Simulation summary

Within GGA-PBE, CdNi3O4 (space group Pm-3m) (remark: doubtful) is found to have a total magnetic moment per atom of 0.74 μB per atom. A 2D sheet of VTe₂ was studied in WC, where its total magnetic moment per atom equals 0.18 μB per atom. Na2CoGeO4 (space group Pmn21) was studied in PBE+U, where its total magnetic moment per atom equals 0.38 μB per atom. Experiment gives YCo5 (P6/mmm) a saturation moment per atom of 1.388 μB. YCo₅ (space group P6/mmm, no. 191) was studied in r²SCAN, where its total magnetic moment per atom equals 1.31 μB per atom. BaSrCoO₃ (space group Imm2, no. 44) (at 3 gigapascals) was studied in GGA-PBEsol, where its total magnetic moment per atom equals 0.20 μB per atom. ErP₂ (space group P6/mmm, no. 191) was studied in LAK, where its total magnetic moment per atom equals 0.94 μB per atom. cubic PbVO3 (space group Pm-3m) (spins alternating (111) planes) was studied in HSE03, where its total magnetic moment per atom equals 0.00 μB per atom. Measurements on unstrained CdCr2Se4 (Fd-3m) find a saturation moment per atom of 0.857 μB (extrapolated to 0 K). Within GGA-PBE, CdCr₂Se₄ (space group Fd-3m, no. 227) (using the CuCr₂Se₄ cell parameters) is found to have a total magnetic moment per atom of 0.86 μB per atom.